Computed values

Calculations on a (10-11)-oriented NbMo6 surface [#166] (t_film = 7.6 Å) with r2SCAN meta-GGA yield a density of states within about 0.2 eV of the Fermi level of 0.907 states/eV per atom.
Calculations on a neutral gold-on-arsenic antisite (Au(As)) (site 1 of 2) in Sr8AuAs5 [#82] (periodic cell with 28 atoms) with DSH (remark: doubtful: the moment doesn't fit the electron count, so bands are partly filled on this k-mesh) yield a calculated widest gap near the Fermi level of 1.195 eV, a calculated gap between filled and empty levels of 0.000 eV, a net spin moment of the cell of 0.750 μB and a largest spin moment on one atom of 0.054 μB.
Calculations on Sr3PbSb2O [#107] with GGA-PBEsol (remark: doubtful) yield an electron effective mass of 0.51 electron masses.
With SCAN+rVV10, we obtain for a neutral vacant zirconium site (Va(Zr)) in Zr2Ru3In [#123] (periodic cell with 24 atoms) a density of states within about 0.4 eV of the Fermi level of 0.662 states/eV per atom.
With r²SCAN+D4, we obtain for an atomically thin sheet of CuO2 [#166] (number of layers: 2) a work function of 7.86 eV.
Calculations on strontium replacing niobium (Sr(Nb)) in fergusonite YNbO4 [#15] (1/4 substitution) with PBEsol+U yield a calculated widest gap near the Fermi level of 2.468 eV and a calculated gap between filled and empty levels of 0.000 eV. In experiments on undoped YNbO4 (monoclinic fergusonite, C2/c), the band gap is 4.56 eV (powder, 300 K, diffuse reflectance).
Calculations on an atomically thin sheet of ScTeI [#156] (number of layers: 2) with rVV10 yield a calculated smallest direct gap of 1.103 eV.
With optPBE-vdW, we obtain for a neutral vacant nickel site (Va(Ni)) in TaNi3 [#223] (supercell size: 32 atoms, chemical potential limit: Ni-rich) (remark: doubtful: it includes the strain energy of another functional's geometry) a formation energy of 1.12 eV.
With r²SCAN+rVV10, we obtain for Ba2CoReO6 [#225] (remark: not the ground state) a largest spin moment on one atom of 2.384 μB.
With r2SCAN meta-GGA, we obtain for the (11-20) surface of Al2BP2As [P3m1] (7.4 Å film) a mean distance to the nearest neighbour of 2.154 Å, a distance between the film's outermost nuclei of 6.253 Å and a shortest distance between two atoms of 1.913 Å.
Calculations on a (10-10)-oriented MgYPd4Sn2 surface [#166] (t_film = 6.7 Å) with r²SCAN+SOC yield a work function of 3.84 eV.
Calculations on Ca4Mn5CuNi2As8 [Fmm2] with PET-OMat-S (machine-learned potential) yield a volume of 17.8 Å³ per atom.
With r2SCAN meta-GGA, we obtain for Pb4SeTe2S [#65] a volume of 31.7 Å³ per atom.
With GGA-PBEsol, we obtain for SmRh2Si2 [Fmmm] a density of states within about 0.4 eV of the Fermi level of 1.750 states/eV per atom and a spin polarisation near the Fermi level of 77.71 %.
Calculations on sulfur replacing selenium (S(Se)) in ZnIr2Se4 [#141] (1/16 substitution) with HSE06 hybrid DFT (remark: doubtful: it includes the strain energy of another functional's geometry) yield a substitution energy of -0.07 eV.
Calculations on a (110)-oriented Li2Ta3N5 surface [#12] (t_film = 7.7 Å) with GGA-PBEsol yield a surface energy of 1.51 J/m².
Calculations on a (100)-oriented Hf2Te3 surface [#11] (t_film = 13.9 Å) with SG4 (remark: doubtful) yield a density of states within about 0.2 eV of the Fermi level of 0.319 states/eV per atom.
Calculations on K substituting for Rb in RbNbOBr4 [C2] (1 in 4) with DFT-LDA (remark: doubtful: it includes the strain energy of another functional's geometry) yield a substitution energy of 0.06 eV.
Calculations on iron replacing gallium (Fe(Ga)) in In5Ga3As8 [#156] (1/6 substitution) with GGA-PBEsol (remark: doubtful: the moment doesn't fit the electron count, so bands are partly filled on this k-mesh) yield a net spin moment of the cell of 3.659 μB and a largest spin moment on one atom of 2.900 μB.
Calculations on a (001)-oriented MgHf2O5 surface [#63] (t_film = 10.4 Å) with HSE06@PBE yield a calculated smallest direct gap of 5.376 eV.
Calculations on a (100)-oriented SrNiGeN surface [#129] (t_film = 5.6 Å) with PET-OMat-S (machine-learned potential) yield a surface energy of 1.06 J/m².
Calculations on Co4PtNi15 [#123] with r2SCAN meta-GGA yield a density of states within about 0.4 eV of the Fermi level of 1.083 states/eV per atom, a spin polarisation near the Fermi level of -72.71 %, a shear modulus (Hill average) of 101.8 GPa, a Young's modulus (Hill average) of 264.1 GPa, an elastic constant C11 of 306.2 GPa and an elastic constant C12 of 154.2 GPa.
With HSE06 hybrid DFT, we obtain for the (010) surface of PbCdSn2Te4 [C2/m] (11.1 Å film) (remark: doubtful: it includes the strain energy of another functional's geometry) a surface energy of 0.24 J/m².
With r2SCAN meta-GGA, we obtain for Ag2CdGeSe3Te [#38] a density of 5.671 g/cm³, a mean distance to the nearest neighbour of 2.527 Å, a lattice constant a of 8.325 Å, a lattice constant b of 8.628 Å, a lattice constant c of 12.48 Å and a mean distance from Cd to its 4 nearest neighbours of 2.726 Å.